With DFT-r2SCAN, we obtain for the (001) surface plane of orthorhombic calcium hafnate (Pnma) (top layer 2 O, then O) an energy of occupied surface states above the valence band maximum of 0.24 eV, an energy separation of unfilled surface states below the conduction-band bottom of 0.29 eV and a direction-averaged surface stress (tensile positive) of 2.8 N/m.
Calculations on a dysprosium dopant on a tin site in SnZrF6 (P2/c, no. 13) with r2SCAN+rVV10 with HSE06 band edges yield a ZPL (h⁺ capture at q = 0) of 3.58 eV, a reorganization energy for hole capture by the q = 0 defect of 1.39 eV, a ⟨ħω⟩ (h⁺ capture, initial q = 0) of 56 meV, a lower bound on the HR factor for hole capture at charge 0 of 24.8, a classical barrier for nonradiative hole capture in charge state 0 of 0.87 eV and a luminescence band maximum for radiative capture of a hole by the defect with charge 0 of 2.20 eV.
With DFT-r2SCAN, we obtain for the (110) surface plane of Sr₂CaAg₂ (P4/mbm) (top layer a half-occupied layer of Ca, then Sr) a surface energy γ of 0.60 J/m².
With DFT-HSE06, we obtain for a fluorine–tin defect pair (Fᵢ–Sn_{Si}) in alpha-quartz silica (P3₂21) (remark: Sn_Si–F_i can rearrange into a lower defect; F_i can rearrange into a lower defect) a binding energy (energy cost of separating the pair) for neutral defects of 0.50 eV.
Calculations on the (111) surface of NbRhIr2 (P4/mmm) (ending in NbRhIr2 over NbRhIr2) with DFT-r2SCAN yield an E_vac − EF of 5.15 eV.
Calculations on the (110) surface plane of CuAl2-type dimolybdenum boride (top layer Mo, then 2 B and, on the other side, top layer 2 Mo, then Mo) with DFT-r2SCAN yield a mean surface excess energy per unit area of 3.48 J/m² and an average isotropic surface stress (positive = tensile) of 3.1 N/m.
Calculations on oxygen substituting for iodine (OI) in Ca₈AsP₃I₄ (R3̄m) (position 9d, fractional coordinates 0.5, 0, 0.5, growth limit with the lowest E_form for this defect) with r2SCAN+rVV10 with HSE06 band edges (remark: further charges may be stable) yield an E_form at the VBM (q = 0) of 2.98 eV and an E_form at the VBM (q = -1) of 3.59 eV.
With r2SCAN+rVV10, we obtain for the (001) surface plane of boron thiophosphate (BPS₄) (I222) (top layer 2 S, then BP) a displacement of surface sulfur atoms away from the middle of the slab of 0.08 Å.
Calculations on carbon substituting for oxygen (CO) in Zn₄P₆ON₁₂ (I4̄3m) (in equilibrium with the host's decomposition products) with r2SCAN with HSE06 band edges yield a midgap formation energy of 3.18 eV.
With DFT-r2SCAN, we obtain for a neutral manganese monovacancy (VMn) in Mn₂₃C₆ (Fm3̄m) (4a position, fractional coordinates 0, 0, 0, manganese-rich environment) a formation energy before geometry optimization of 0.36 eV and a net magnetic moment change Δμ of 6 Bohr magnetons.
With DFT-r2SCAN, we obtain for the (111) surface plane of Nb₆SbTe (Pm3̄) (top layer a half-occupied layer of Sb, then 3 Nb) a displacement of surface antimony atoms away from the middle of the slab of -0.05 Å.
Calculations on an oxygen monovacancy (VO) in tetragonal strontium magnesium molybdate (8h site at (0.22, 0.29, 0)) with r2SCAN with HSE06 band edges (remark: further charges may be stable) yield a ZPL (h⁺ capture at q = +1) of 2.56 eV, a reorganization energy for hole capture by the q = +1 defect of 0.82 eV, a ⟨ħω⟩ (h⁺ capture, initial q = +1) of 78 meV, a lower bound on the HR factor for hole capture at charge +1 of 10.5, a classical barrier for nonradiative hole capture in charge state +1 of 0.92 eV and a luminescence band maximum for radiative capture of a hole by the defect with charge +1 of 1.74 eV.
Calculations on the (100) surface plane of rock-salt silver fluoride (top layer AgF, then AgF) with DFT-r2SCAN yield a surface energy γ of 0.35 J/m².
Calculations on the (001) surface plane of ScPtZn₂ (Pmmn) (top layer 2 Zn, then Pt) with DFT-r2SCAN yield a direction-averaged surface stress (tensile positive) of 2.8 N/m.
Calculations on the (100) surface plane of Nd₂NCl₃ (Pbcn) (top layer Cl, then Nd) with DFT-r2SCAN (remark: 4f levels left out) yield a direction-averaged surface stress (tensile positive) of 0.8 N/m.
With r2SCAN+rVV10 with HSE06 band edges, we obtain for a tellurium monovacancy (VTe) in Ba₂CaTe₃ (P3̄m1) (2d (1/3, 2/3, z) with z = 0.86) (remark: further charges may be stable) a (+/2+) CTL above the VBM of 1.09 eV, a (+/2+) CTL below the CBM of 1.09 eV, a (0/+) CTL above the VBM of 2.10 eV and a (0/+) CTL below the CBM of 0.08 eV.
Calculations on the (103) surface of AgIn5Te8 (P-42m) (ending in 2 Te over In) with r2SCAN+rVV10 yield a surface energy γ of 0.48 J/m².
With r2SCAN+U, we obtain for a randomly mixed alloy of NiₓMg₁₋ₓAu₂F₈ (x = 0.2) (P2₁/c) an average Ni–F nearest-neighbor distance of 2.01 Å and an average Mg–F nearest-neighbor distance of 2.00 Å.
With r2SCAN+rVV10 with HSE06 band edges, we obtain for F on O's site in ZrMo2O8 (C2/m) (site 4i at 0.39 0 0.63, in the growth that favours it most) (remark: further charges may be stable) a midgap formation energy of -0.26 eV.
Calculations on nitrogen substituting for bismuth (NBi) in Hf₃Ni₄Bi₄ (I4̄2m) (direct coordinates 0 0.5 0, Wyckoff symbol 4c) with r2SCAN with HSE06 band edges (remark: further charges may be stable) yield an unpaired electron number in the q = -1 state of 1 and an unpaired electron number in the q = -2 state of 0.00.
Calculations on the (101) surface plane of Sr₂Fe₂OSe₂F₂ (I4/mmm) (top layer a half-occupied layer of Fe, then Se) with DFT-r2SCAN yield a surface energy γ of 0.70 J/m².
With r2SCAN with HSE06 band edges, we obtain for platinum substituting for silicon (PtSi) in beta-silicon nitride a ZPL (h⁺ capture at q = -2) of 3.40 eV, a reorganization energy for hole capture by the q = -2 defect of 0.96 eV, a ⟨ħω⟩ (h⁺ capture, initial q = -2) of 67 meV, a lower bound on the HR factor for hole capture at charge -2 of 14.4, a classical barrier for nonradiative hole capture in charge state -2 of 1.55 eV and a luminescence band maximum for radiative capture of a hole by the defect with charge -2 of 2.44 eV.
With DFT-HSE06, we obtain for N on Se's site in chalcopyrite AgGaSe2 (I-42d) a (−/0) CTL above the VBM of 0.13 eV and a (−/0) CTL below the CBM of 1.31 eV.
With DFT-r2SCAN, we obtain for the (210) surface plane of ditantalum silicide (Ta₂Si) (Pnma) (top layer Si, then Ta) an E_vac − EF of 4.50 eV.
Calculations on millerite (nickel(II) sulfide) (R3m) with DFT-r2SCAN yield a calculated band gap of 0.00 eV. Experimentally, NiS (hexagonal NiAs-type, low-temperature phase, P63/mmc) has a band gap of 0.15 eV (single crystal, optical reflectivity).
With r2SCAN+U, we obtain for ZnV₃O₈ (Iba2) a net magnetic moment μ of 0.08 Bohr magnetons per atom.
Calculations on oxygen substituting for sulfur (OS) in silver thiophosphate (Ag₃PS₄) (Pmn2₁) (Wyckoff site 2a, (x, y, z) = (0, 0.81, 0.16), atomic chemical potentials minimizing the defect formation energy) with r2SCAN with HSE06 band edges yield an E_form at the VBM (q = 0) of 0.49 eV, an E_form at the VBM (q = -1) of 2.97 eV and an E_form at the VBM (q = -2) of 4.31 eV.
With r2SCAN+rVV10 with HSE06 band edges, we obtain for N on Te's site in AgZnGaTe3 (Cm) (site 2a at 0.83 0 0.08, in the growth that favours it most) a midgap formation energy of 2.25 eV.
Calculations on titanium substituting for tantalum (TiTa) in barium yttrium tantalate (Ba₂YTaO₆) (Fm3̄m) (at the allowed chemical potentials that minimize its formation energy) with r2SCAN with HSE06 band edges (remark: The perfect crystal gains by a distortion that a defect or a carrier set off in another calculation, so it is probably unstable at 0 K, and these numbers are for the undistorted form) yield an E_form at the VBM (q = +2) of 0.42 eV, an E_form at the VBM (q = +1) of 0.23 eV, an E_form at the VBM (q = 0) of 1.05 eV, an E_form at the VBM (q = -1) of 1.98 eV and an E_form at the VBM (q = -2) of 6.84 eV.
Calculations on the (100) surface plane of Ho₃Al₂ (P4₂/mnm) (top layer 2 Al, then Ho and, on the other side, top layer 2 Ho, then 2 Al) with DFT-r2SCAN yield a mean surface excess energy per unit area of 1.23 J/m² and an average isotropic surface stress (positive = tensile) of 0.7 N/m.
Calculations on the (10-10) surface of Sc3IrZn3Ge2 (P-62m) (ending in Sc over Ge) with DFT-r2SCAN yield a surface energy γ of 1.44 J/m².
With DFT-HSE06, we obtain for O on N's site next to S on N's site in wurtzite AlN (P63mc) a binding energy (energy cost of separating the pair) for p-type limit, EF = Ev of -0.46 eV, a binding energy (energy cost of separating the pair) for EF = Ev + Eg/2 of -0.46 eV, a binding energy (energy cost of separating the pair) for n-type limit, EF = Ec of 0.93 eV and a binding energy (energy cost of separating the pair) for neutral defects of 1.55 eV.